Simulation summary

Formula  Symmetry  System  Method  Result  experiment
TiNb₅Ga₂C₂  Amm2, No. 38  using the Zr₅TiGa₂C₂ cell parameters  DFT (PBEsol)  density of states within about 0.2 eV of the Fermi level 0.549 states/eV per atom; shear modulus (Hill average) 61.87 GPa; Young's modulus (Hill average) 144.7 GPa; Poisson's ratio (Hill average) 0.169; longitudinal speed of sound in a polycrystal 4.820 km/s; transverse speed of sound in a polycrystal 3.041 km/s  -
RhCoNi₂Pt₂  Cm, No. 8  -  DFT (r2SCAN)  formation energy -0.03 eV per atom  -
Ba₂CaB₆O₁₂  R3̄, No. 148  -  r2SCANh  calculated band gap 6.45 eV  optical gap = 6.97 eV (single crystal, UV transmission cutoff)
CsScMnI₆  P312, No. 149  biaxial ε∥ = +3%, (0001) plane  PBEsol+DMFT  largest lasting moment of a d shell in the paramagnet 4.855 μB; largest instantaneous moment of a d shell 4.870 μB  -